Formula & Space group & System & Functional & Remark & Result & measured \\
\hline
KTaO3 & R-3 & - & SevenNet-0+D3(BJ) (machine-learned potential) & - & bulk modulus 75 GPa & KTaO3 (cubic perovskite, Pm-3m): bulk modulus 235 GPa (adiabatic) \\
C$_{32}$H$_{34}$N$_{2}$O$_{2}$S$_{2}$ & P$\bar{1}$, No. 2 & at 1.5 GPa & HSE06+D3(BJ) & doubtful: the cell isn't fully relaxed & calculated smallest direct gap 1.634 eV; hole mass (harmonic mean over directions) 7.446 m_e & - \\
Ti6In2O & P-3m1 & started as P-3m1 & MS0 & doubtful: it includes the strain energy of another functional's geometry & formation energy -0.8 eV per atom & - \\
ZrCdO$_{3}$ & Pnma, No. 62 & - & HSE06+BSE & - & refractive index at 589 nm with excitons 2.249 & - \\
Xe & P63/mmc & at 2 GPa & PBEsol+D3 & - & volume 44 Å³ per atom & - \\
Si$_{2}$C$_{3}$ & Imma, No. 74 & - & r2SCAN+D3(BJ) & - & formation energy 0.5 eV per atom & - \\
In$_{2}$BSbAs$_{2}$ & Imm2, No. 44 & -0.5% uniaxial strain along [100] & mBEEF & - & calculated band gap 0.0 eV & - \\
cubic perovskite NiTlF$_{3}$ & - & +2% biaxial strain in the (110) plane & MS1 & - & largest spin moment on one atom 1.745 μB & - \\
BiInHf$_{6}$ & Pm$\bar{3}$, No. 200 & on the lattice of Ti6InBi & r2SCAN meta-GGA & - & density of states within about 0.2 eV of the Fermi level 0.966 states/eV per atom & - \\
NiRu$_{4}$V$_{5}$ & P4/mmm, No. 123 & - & LAK & doubtful: it includes the strain energy of another functional's geometry & formation energy -0.2 eV per atom & - \\
Sr$_{3}$Sb$_{2}$O$_{8}$ & R$\bar{3}$m, No. 166 & -1% biaxial strain in the (0001) plane & r2SCAN meta-GGA & - & energy relative to the unstrained cell 1.451 meV/atom; mean in-plane stress, positive in tension -1.272 GPa & - \\
Ca2Co3Au & R-3m & - & DFT (PBEsol) & doubtful & magnetocrystalline anisotropy (positive for an easy axis) 0.111 meV/atom; magnetocrystalline anisotropy per volume (positive for an easy axis) 1.100 MJ/m³ & - \\
LiSmS2 & R-3m & - & MACE-MPA-0 (machine-learned potential) & - & volume 22 Å³ per atom & - \\
Ir$_{2}$CoMn$_{13}$ & P4/mmm, No. 123 & - & MACE-MPA-0 (machine-learned potential) & - & volume 12 Å³ per atom & - \\
U2Zr & P6/mmm & - & r2SCAN meta-GGA & - & density of states within about 0.2 eV of the Fermi level 1.795 states/eV per atom; mean Fermi velocity 2.191 10⁵ m/s & - \\
Ti$_{2}$ScAsO$_{6}$ & R3, No. 146 & - & MS0 & - & magnetic moment 0.2 μB per atom & - \\
C$_{10}$H$_{2}$I$_{2}$O$_{2}$S$_{2}$ & P2$_{1}$/c, No. 14 & at 4.5 GPa & CHGNet 0.3.0+D3(BJ) (machine-learned potential) & - & volume 12 Å³ per atom & C10H2I2O2S2 (P21/c) at ambient pressure: volume 16.37 Å³/atom (93 K, diffraction) \\
Sn$_{4}$Ti$_{6}$Zr & R$\bar{3}$m, No. 166 & -2% biaxial strain in the (0001) plane & r2SCAN meta-GGA & - & volume 19 Å³ per atom & - \\
PtFeF$_{6}$ & P$\bar{3}$1c, No. 163 & - & DFT (PBEsol) & - & magnetic moment 0.5 μB per atom & - \\
LaOH & F$\bar{4}$3m, No. 216 & - & DFT (PBEsol) & - & volume 15 Å³ per atom & - \\
NiLuC$_{2}$ & P4/nmm, No. 129 & on the lattice of ScNiC2 & DFT (PBEsol) & - & density of states within about 0.2 eV of the Fermi level 0.400 states/eV per atom; shear modulus (Hill average) 130.1 GPa; Young's modulus (Hill average) 334.0 GPa; elastic constant C11 407.1 GPa; elastic constant C12 217.2 GPa; elastic constant C13 139.2 GPa & - \\
Mn$_{3}$Ru$_{7}$ & P3m1, No. 156 & - & PET-OMat-S (machine-learned potential) & - & shear modulus (Hill average) 159.5 GPa; Young's modulus (Hill average) 405.5 GPa; elastic constant C11 513.6 GPa; elastic constant C12 176.0 GPa; elastic constant C13 188.1 GPa; elastic constant C33 527.4 GPa & - \\
Mo$_{8}$Nb$_{2}$Ta & C2/m, No. 12 & - & HSE06 hybrid DFT & - & formation energy -0.1 eV per atom & - \\
ordered AgAl$_{0.75}$Ga$_{0.25}$Te$_{2}$ & Cm, No. 8 & -3% uniaxial strain along [001] & DFT (PBEsol) & - & density of states within about 0.4 eV of the Fermi level 0.105 states/eV per atom; energy relative to the unstrained cell 4.046 meV/atom; uniaxial stress, positive in tension -1.406 GPa & - \\